First-principles data

## Sr2LaO3 [Immm]
r²SCAN results
theoretical density: 5.88 g/cm³
E_hull (compound itself excluded from the hull): 78 meV per atom
cohesive energy (E_coh): 5.62 eV/atom
D(E_F): 0.26 per eV per atom

## TaBaSe₃ [No. 194]
r2SCAN+rVV10 results
signed spin polarisation of the current (majority +, minority −): 0.00 %
√⟨v_F²⟩: 4.74 10⁵ m/s
smallest principal plasma frequency: 1.61 eV
product of bulk resistivity and electron mean free path: 47.4 10⁻¹⁶ Ω m²
resistivity–mean free path product along the most favorable axis: 27.5 10⁻¹⁶ Ω m²
resistivity scaling figure of merit ρ_0 × λ (worst axis): 73.9 10⁻¹⁶ Ω m²

## BeCd₃Se₄ [No. 121]
HSE06 results
calculated smallest valence-to-conduction band separation at the same k-point: 2.02 eV
theoretical density: 5.42 g/cm³
E_hull (compound itself excluded from the hull): 29 meV per atom

## Ga₂Mo₂C [No. 194]
r2SCAN, intrinsic part, bands filled at 300 K results
σ_SH (r2SCAN, spin ∥ spin current): 23 ħ/e S/cm
intrinsic spin Hall conductivity calculated with r²SCAN: 25 ħ/e S/cm

## MnMgTe₂ [No. 122]
r²SCAN results
cell volume per atom: 32.7 A^3/atom

## SrCaTi2Ge2O10 [P21]
AMSET without the carriers' screening of phonons (r2SCAN's bands fitted to HSE06's, with spin-orbit coupling) results
AMSET-calculated hole mobility μ_h at 900 K: 0.0 cm²/(V s)
AMSET power factor S²σ at optimal hole doping at 900 K: 1.3 μW/(cm K²)
thermoelectric power from AMSET for 10¹⁹ holes/cm³ at 900 K: 574 μV K⁻¹
figure of merit zT at 900 K and optimal hole doping, using an assumed value of κ_l: 0.11
μ_h (AMSET, 900 K, second-best axis): 0.0 cm²/(V s)
polar optical phonon scattering rate of holes in the pure crystal at 900 K: 1148.3 per ps

## MgTi₂O₁₀P₂ [No. 14]
HSE06 results
calculated smallest valence-to-conduction band separation at the same k-point: 5.27 eV
theoretical density: 3.26 g/cm³
E_hull (compound itself excluded from the hull): -6 meV per atom
experiment: band gap 3.37 eV (powder, diffuse reflectance)

## NaAgGa2O4 [I-4]
ensemble Monte Carlo (on r2SCAN's valleys corrected by HSE06) results
remark: still rising where the simulation ends
electron peak velocity v_peak: 2.40 10⁷ cm/s